First-principles data

Q: What does PBE give for Y3Sc4AlN8 (Pm, No. 6)?
A: The volume is 12.5 Å³/atom.

As measured, Ga (Cmce) has a volume of 19.59 Å³/atom (diffraction).
Q: What does PBEsol give for Ga (Cmce, No. 64)?
A: The volume is 19.4 Å³/atom.

Task: estimate the PBEsol result for Ga2AlAsSb2 (I-4m2).
Answer: volume 21.3 Å³/atom

In the lab, CdSe (P63mc) shows a volume of 28.05 Å³/atom (diffraction).
Q: What does Stillinger-Weber (force field) give for wurtzite CdSe (P63mc, No. 186)?
A: The volume is 27.7 Å³/atom.

Q: What does r2SCAN give for BiAs (R3m)?
A: The volume is 28.7 Å³/atom.

Task: estimate the SevenNet-0 (machine-learned potential) result for GeSb2Se2Te2 (I-4m2).
Answer: volume 29.3 Å³/atom

Task: estimate the PET-MAD-S 1.6 (machine-learned potential) result for TaNbO5 (P21/m, No. 11) ((001) biaxial strain, ε = -0.8%).
Answer: volume 13.8 Å³/atom

Q: What does PBE give for Mg2SSe (P4/mmm, No. 123) (uniaxial strain ∥ [110]: +1.5%)?
A: The volume is 20.1 Å³/atom.

Q: What does SevenNet-l3i5 (machine-learned potential) give for GeSi3 (R3m, No. 160) ((0001) biaxial strain, ε = -1.5%)?
A: The volume is 20.8 Å³/atom.

Measurements on RbNdTe2 (R-3m) find a volume of 38.70 Å³/atom (diffraction).
Q: What does PBEsol give for RbNdTe2 (R-3m)?
A: The volume is 38.0 Å³/atom.

Task: estimate the LDA+SOC result for 2H-WTe2 (P63/mmc).
Answer: volume 24.1 Å³/atom

Q: What does r2SCAN give for HNiS2 (Cmcm, No. 63)?
A: The volume is 14.0 Å³/atom.

Q: What does PET-MAD-S 1.6 (machine-learned potential) give for WMo3 (R-3m) (+2.4% uniaxial strain along [1-100])?
A: The volume is 16.0 Å³/atom.

Q: What does PBEsol give for Ag5In3Sb4 (Pmm2, No. 25) ((001) biaxial strain, ε = -1.6%)?
A: The volume is 22.5 Å³/atom.

Q: What does PBE give for Mo2GeSi3 (Amm2, No. 38)?
A: The volume is 14.1 Å³/atom.

Q: What does LDA give for Ti2Si3C3Sn2 (R3m, No. 160)?
A: The volume is 15.0 Å³/atom.

As measured, AuSn (P63/mmc) has a volume of 22.35 Å³/atom (diffraction).
Task: estimate the PBEsol result for δ-AuSn (P63/mmc, No. 194).
Answer: volume 22.5 Å³/atom

Q: What does PET-OMat-S (machine-learned potential) give for TiMoSi (P-62m, No. 189)?
A: The volume is 15.2 Å³/atom.

Task: estimate the PBEsol result for Co3InPbS2 (R-3m, No. 166) ((0001) biaxial strain, ε = -4.5%).
Answer: volume 14.6 Å³/atom

Q: What does r2SCAN+rVV10 give for Hf2SnGeO8 (Immm, No. 71) ((001) biaxial strain, ε = -0.8%)?
A: The volume is 11.4 Å³/atom.

Task: estimate the LDA result for LaYO3 (P3m1, No. 156) (at 20 GPa).
Answer: volume 12.8 Å³/atom

Task: estimate the PBEsol result for BTaC2 (P63mc, No. 186).
Answer: volume 10.3 Å³/atom

Task: estimate the rev-vdW-DF2 result for MnSnCl6 (R3, No. 146).
Answer: volume 25.3 Å³/atom

Task: estimate the PBE result for In2PN (P-4m2, No. 115) (at 2 GPa).
Answer: volume 20.4 Å³/atom